Computed values

r²SCAN+U gives Fe2B2O5 (P-1, No. 2) a maximum atomic magnetic moment μ_max of 3.43 μ_B, a spontaneous magnetization of 0.00 T and a min(E_non-FM) − E_FM of -4 meV per magnetic atom.
r²SCAN gives LaGdAl2O6 (R32, No. 155) a maximum atomic magnetic moment μ_max of 6.88 μ_B, a spontaneous magnetization of 0.77 T and a min(E_non-FM) − E_FM of 0.0 meV per magnetic atom.
Experimentally, BaFe2O4 (Cmc21) has an ordered moment of 4.58 μB (for Fe). r²SCAN+U gives BaFe2O4 (Ima2) a maximum atomic magnetic moment μ_max of 3.65 μ_B, a spontaneous magnetization of 0.00 T and a min(E_non-FM) − E_FM of -320 meV per magnetic atom.
r²SCAN+U gives Sr4Mn2Mo2O11 (P1, No. 1) a maximum atomic magnetic moment μ_max of 3.18 μ_B, a spontaneous magnetization of 0.00 T and a min(E_non-FM) − E_FM of -66 meV per magnetic atom.
r²SCAN+rVV10 gives Gd2MgSb4 (P-4m2) a maximum atomic magnetic moment μ_max of 7.11 μ_B, a spontaneous magnetization of 0.00 T, a spin polarization ratio at the Fermi energy (absolute value) of 0.0 % and a min(E_non-FM) − E_FM of -9 meV per magnetic atom.
PBE gives Sc2MnCo3 (R-3m, No. 166) a maximum atomic magnetic moment μ_max of 2.14 μ_B, a spontaneous magnetization of 0.45 T, a spin polarization ratio at the Fermi energy (absolute value) of 21 % and a min(E_non-FM) − E_FM of 11 meV per magnetic atom.
Experimentally, TlCo2S2 (I4/mmm) has an ordered moment of 0.82 μB (for Co, saturated moment per Co) and a net moment of 0.328 μB/atom (from the saturation magnetisation). r²SCAN predicts that ThCr2Si2-type TlCo2S2 has a maximum atomic magnetic moment μ_max of 2.17 μ_B, a spontaneous magnetization of 0.00 T, a spin polarization ratio at the Fermi energy (absolute value) of 0.0 % and a min(E_non-FM) − E_FM of -7.7 meV per magnetic atom.
r²SCAN+rVV10 predicts that Cs2NaMnCl6 (I4/mmm, No. 139) has a maximum atomic magnetic moment μ_max of 3.63 μ_B, a spontaneous magnetization of 0.17 T and a min(E_non-FM) − E_FM of 4.5 meV per magnetic atom.
r²SCAN gives EuSeO3 (R3c) a maximum atomic magnetic moment μ_max of 6.75 μ_B, a spontaneous magnetization of 1.00 T and a min(E_non-FM) − E_FM of 2 meV per magnetic atom.
r²SCAN+U predicts that K2MgCoF6 (Fm-3m, No. 225) has a maximum atomic magnetic moment μ_max of 2.65 μ_B, a spontaneous magnetization of 0.00 T and a min(E_non-FM) − E_FM of -1 meV per magnetic atom.
r²SCAN gives MnIr5Zn3Sn (R3m, No. 160) a maximum atomic magnetic moment μ_max of 3.63 μ_B, a spontaneous magnetization of 0.32 T, a spin polarization ratio at the Fermi energy (absolute value) of 36 % and a min(E_non-FM) − E_FM of 8 meV per magnetic atom.
r²SCAN+rVV10 gives NiVCl6 (R-3, No. 148) a maximum atomic magnetic moment μ_max of 1.54 μ_B and a spontaneous magnetization of 0.00 T.